Calculated properties

Within DFT-HSE06, a random alloy of SnS0.25Te0.75 (Pnma) is found to have a theoretical band gap of 0.76 eV. cubic BaO6SrTi2 (Fm-3m, No. 225) (on the r2SCAN structure) was studied in G0W0 from PBE, where its theoretical band gap equals 3.35 eV. Experiment gives Ba0.5Sr0.5TiO3 (alloy, Pm-3m) an optical gap of 3.96 eV (film). Within G0W0 from r²SCAN, plus r²SCAN's shift by spin-orbit coupling, LaCuOSe (P4/nmm) (on the r2SCAN structure) is found to have a theoretical band gap of 2.77 eV. Experimentally, it has a band gap of 2.82 eV (tetragonal, direct). Within DFT-r2SCAN, triclinic As2CrF (P-1, No. 2) is found to have a theoretical band gap of 0.00 eV. monoclinic Cu5O12P2 (P21/c, No. 14) was studied in DFT-HSE06, where its theoretical band gap equals 1.15 eV. bowieite (Rh2S3) (on the r2SCAN structure) was studied in G0W0 from r²SCAN, plus r²SCAN's shift by spin-orbit coupling, where its theoretical band gap equals 0.76 eV. In experiments on it, the band gap is 0.8 eV (orthorhombic, thermal gap). perovskite LaLuO3 was studied in GW (G0W0 from r²SCAN), where its theoretical band gap equals 6.90 eV. When it is measured, the optical gap is 5.6 eV (perovskite). Within DFT-HSE06, Chevrel-phase Mo6S8U is found to have a theoretical band gap of 0.65 eV. Within DFT-HSE06, hexagonal CeCsSe2 (P63/mmc, No. 194) is found to have a theoretical band gap of 2.99 eV. Within G0W0 from r²SCAN, chalcopyrite AgInSe2 (I-42d, No. 122) (on the r2SCAN+rVV10 structure) is found to have a theoretical band gap of 1.09 eV. Measurements on it find a band gap of 1.2 eV (powder, optical band gap). monoclinic Co3FeMgO8 (C2/m, No. 12) was studied in DFT-HSE06, where its theoretical band gap equals 2.50 eV. SrCuSbOSe2 (P21/m) was studied in GW (G0W0 from r²SCAN), where its theoretical band gap equals 1.95 eV. triclinic CoO8V3 (P1, No. 1) was studied in r²SCAN+U, where its theoretical band gap equals 0.86 eV. Within DFT-HSE06, monoclinic Cs3Ge2H4 (C2/c, No. 15) is found to have a theoretical band gap of 0.09 eV. Within G0W0 from r²SCAN, wurtzite-stannite CdCu2S4Si (on the r2SCAN structure) is found to have a theoretical band gap of 2.35 eV. Experiment gives it a band gap of 2.45 eV (wurtz-stannite, 300 K, indirect). KFeVS3 (P21/m) was studied in DFT-HSE06, where its theoretical band gap equals 1.55 eV. La3CuGeSe7 (P63) (on the r2SCAN+rVV10 structure) was studied in G0W0 from r²SCAN, where its theoretical band gap equals 2.38 eV. When it is measured, the band gap is 2.0 eV (hexagonal, approximate value). Cs2U2TiS6 (C2/m) was studied in DFT-HSE06, where its theoretical band gap equals 0.38 eV. crocoite (CrO4Pb) (on the r2SCAN structure) was studied in evGW0, where its theoretical band gap equals 3.69 eV. In the lab, it shows a band gap of 2.3 eV. Within GW (G0W0 from r²SCAN), rhombohedral Cd4NaP3 (R-3m, No. 166) is found to have a theoretical band gap of 0.68 eV. In the lab, Cd4NaP3 (R-3m) shows a band gap of 1.0 eV (nanostructure, diffuse reflectance). monoclinic CeCl2F (C2/c, No. 15) was studied in DFT-HSE06, where its theoretical band gap equals 4.74 eV. Sr7Y6F31 (R3) was studied in DFT-HSE06, where its theoretical band gap equals 1.68 eV. Cu2ZnSnS4 (Pmn21) was studied in GW (G0W0 from r²SCAN), where its theoretical band gap equals 1.12 eV. tetragonal CoGaO4Rh (P4122, No. 91) was studied in DFT-HSE06, where its theoretical band gap equals 2.73 eV.